DFT results

Crystal	Space group	System	Functional	Remark	E_vac − E_F [eV]	measured
(110) L21 NbNi₂Al surface	-	d_slab = 6.3 Å	r²SCAN	-	4.32	-
MoTe2	-	sheet	revPBE	-	4.31	-
FeB-type TiSi	Pnma	(100) surface, 9.8 Å film	LDA	-	3.28	-
(010) BiSbSeTe₂ surface	Cm, monoclinic	d_slab = 6.4 Å	WC	-	4.38	-
(110) TiWRu₂ surface	P4/mmm, tetragonal	d_slab = 12.5 Å	LDA	-	4.83	-
(101̄0) CoAl surface	R3̄m, rhombohedral	d_slab = 4.6 Å	revPBE	-	3.98	-
(110) CsCl-type SiCo surface	Pm3̄m, cubic	d_slab = 13.8 Å	r²SCAN	doubtful	4.84	SiCo (P213): work function = 4.87 eV (polycrystal)
(111) RhAl₃ surface	Pm3̄m, cubic	d_slab = 4.4 Å	GGA-PBE	-	4.75	-
MoPI	P6₃mc, hexagonal	2D sheet, 1-layer-thick film	r²SCAN+D3(BJ)	doubtful	3.39	-
(100) RhPd₂ surface	C2/m, monoclinic	d_slab = 20.2 Å	GGA-PBE	-	5.25	-
ZnSnSb₂	-	(001)-oriented film, with a thickness of about 14 Å	HSE	doubtful: this k-mesh is coarse for a metal	4.68	-
MgFeF4	Cmmm	(100) surface, 10.0 Å film	r²SCAN	-	5.06	-
(010) PtAuSn₈ surface	C222, orthorhombic	d_slab = 5.9 Å	r²SCAN	-	4.06	-
(010) Ti₂CN surface	C2/m, monoclinic	d_slab = 6.0 Å	r²SCAN	-	3.58	-
(100) PdNiGe₂ surface	Pmn2₁, orthorhombic	d_slab = 3.5 Å	GGA-PBEsol	-	4.85	-
(111) Rb₂SbBr₆ surface	Fm3̄m, cubic	d_slab = 12.3 Å	GGA-PBEsol	doubtful: the k-mesh, or the interpolation on it, may be too coarse	5.43	-
(010) Cu₃Al surface	P2₁/m, monoclinic	d_slab = 4.0 Å	PBE+D3	-	4.40	-
NbC	-	(001)-oriented film, with a thickness of about 9 Å	GGA-PBE	-	3.68	-
(111) Pd surface	Fm3̄m, cubic	d_slab = 18.2 Å	GGA-PBE	-	5.22	work function = 5.67 eV ((111) face, from a review of measurements)
Ti3Nb3Bi2	R32	(10-10) surface, 6.5 Å film	r²SCAN	-	3.67	-
ZrNiGe2	Pmn21	(100) surface, 5.9 Å film	GGA-PBEsol	-	4.24	-
(110) RuNi surface	P4/mmm, tetragonal	d_slab = 16.5 Å	GGA-PBEsol	-	5.00	-
TaSn₂S₃Se₃	-	2D sheet	GGA-PBEsol	doubtful	5.48	-
(110) tetragonal WSi₂ surface	-	d_slab = 11.3 Å	GGA-PBE	-	4.29	WSi2 (I4/mmm): work function = 4.7 eV (approximate mid-value of reported values)